Calculated properties

r2SCAN run on MgGa2SiAs4 in I-42m, (102) surface finished: r2SCAN molecular adsorption energy of H₂ = -0.09 eV
HSE06 run on BaAg2GeS4 in I-42m finished: theoretical lowest direct bandgap = 2.08 eV, theoretical band gap including spin-orbit coupling = 1.64 eV [experimental value: band gap 2.12 eV (tetragonal)]
the study of doping limits (r²SCAN, against HSE06's band edges) run on rhombohedral InZnAsSe in R3m finished: n-type pinning energy below the CBM = -0.17 eV, doping limit (lesser of n-type and p-type) = -0.17 eV
HSE06 run on Y16GeC7S8 in P-1 finished: net magnetic moment μ = 0.00 Bohr magnetons per atom
HSE06 run on monoclinic CdSbO₂F in P2₁/m finished: theoretical lowest direct bandgap = 3.34 eV, theoretical band gap including spin-orbit coupling = 3.25 eV
band alignment in G0W0 (on r²SCAN's bands) run on (0001)-oriented trigonal AlSiTe₃ surface in P3̄1m finished: G0W0 ionization potential of the most stable surface = 6.21 eV, electron affinity χ at the G_0W_0 level = 4.37 eV
r²SCAN+rVV10 run on tetragonal Y₅BSe₄ in I4/m finished: rigidity modulus = 54 GPa, Young's modulus E = 133 GPa
r2SCAN run on monoclinic CuNa₄TeO₆ in C2/c finished: bulk modulus B = 70 GPa
r2SCAN run on (2 0 1̄)-oriented monoclinic FeSc₂Si₂ surface in C2/m finished: surface formation energy = 1.28 J/m²
r²SCAN+rVV10 run on Ba4Si2Te5Se3 in P1 finished: theoretical lowest direct bandgap = 1.77 eV
r2SCAN run on ZrSi2-type TiGe₂ finished: net magnetic moment μ = 0.00 Bohr magnetons per atom
r2SCAN run on ZrIn2Ga in I4/mmm finished: mass per unit volume = 7.86 g/cc, E_hull (compound itself excluded from the hull) = 13 meV atom⁻¹, cohesive energy of the solid = 3.73 eV/atom, density of states at the Fermi level = 0.27 per eV per atom
r²SCAN+rVV10 run on β-MoAg₂O₄ finished: formation enthalpy = -1.32 eV/atom [experimental value: formation enthalpy -840.9 kJ/mol, or -1.245 eV per atom]
r²SCAN+rVV10 run on hexagonal In₉Co₂Na in P6/mmm finished: elongation of the Wulff shape = 1, flatness of the equilibrium crystal shape = 1.07, dominant facet family's share of the equilibrium crystal shape (ECS) area = 42 %, ⟨γ⟩_Wulff = 0.87 J/m², ΔE_f (5 nm particle) = 0.093 eV/atom, degree of sphericity of the equilibrium crystal habit = 0.97
HSE06+D3 run on monoclinic ZrSe₁₅O₃₂ in Cm finished: net magnetic moment μ = 0.00 Bohr magnetons per atom
PBEsol, for its lowest face run on Zr3Ga in Pm-3m finished: surface energy γ = 1.83 J/m², electron work function = 3.84 eV
r2SCAN run on (1 0 1)-oriented monoclinic Al₂CaO₄ surface in P2₁/m finished: surface formation energy = 1.22 J/m²
HSE06 run on dolomite-type BaTi(BO3)2 in R-3 finished: theoretical lowest direct bandgap = 4.24 eV, theoretical band gap including spin-orbit coupling = 4.24 eV
r²SCAN0 run on triclinic VZr₁₅Ca₁₆O₄₈ in P1̄ finished: theoretical band-gap energy = 4.27 eV
r²SCAN+rVV10 run on tetragonal ordered Mg₀.₂Cd₀.₈Te in I4̄ finished: volume per atom = 34.3 Å³/atom
r²SCAN+rVV10 run on AuSi in Pnma, (010) surface finished: surface formation energy = 0.87 J/m²
r²SCAN+rVV10 run on orthorhombic Bi₂Sr₂Se₅ in Pnma finished: net magnetic moment μ = 0.00 Bohr magnetons per atom
derived from the filling of voids (a learned potential's choice of filling) run on rhombohedral SrNi₂As₂O₈ in R3̄ finished: specific capacity Q at full Li insertion = 108 mAh/g
r2SCAN run on monoclinic Zr₂UN₃ in C2/m finished: mass per unit volume = 9.90 g/cc, E_hull (compound itself excluded from the hull) = 35 meV atom⁻¹, cohesive energy of the solid = 7.01 eV/atom, density of states at the Fermi level = 0.38 per eV per atom
r²SCAN, against HSE06's band edges run on trigonal ScY₂N₃ in P3̄m1, Coᵢ finished: trap depth of the deepest defect level, relative to the nearest band edge = 0.34 eV
r2SCAN run on triclinic Nb₂Li₈O₉ in P1̄ finished: volume per atom = 9.5 Å³/atom
r²SCAN+rVV10 run on rhombohedral AlGeSe in R3̄m finished: mass per unit volume = 4.08 g/cc, E_hull (compound itself excluded from the hull) = 13 meV atom⁻¹, cohesive energy of the solid = 4.08 eV/atom
r2SCAN run on TaW15B16 in C2 finished: bulk modulus B = 356 GPa
r2SCAN run on pyrite-type IrO₂ finished: mass per unit volume = 12.78 g/cc, E_hull (compound itself excluded from the hull) = 82 meV atom⁻¹, cohesive energy of the solid = 5.14 eV/atom, density of states at the Fermi level = 0.48 per eV per atom [experimental value: IrO2 (tetragonal, P42/mnm): density 11.7 g/cm³ (298 K), cohesive energy 4.6736 eV per atom (0 K)]
r2SCAN run on (112̄3)-oriented rhombohedral Al₃NiZr₂ surface in R3̄m finished: work function = 4.02 eV
r2SCAN run on ScFeB4 in Pbam, (111) surface, no spin finished: surface formation energy = 2.90 J/m²
r2SCAN run on Bi4B6O15 in C2/c finished: bulk modulus B = 135 GPa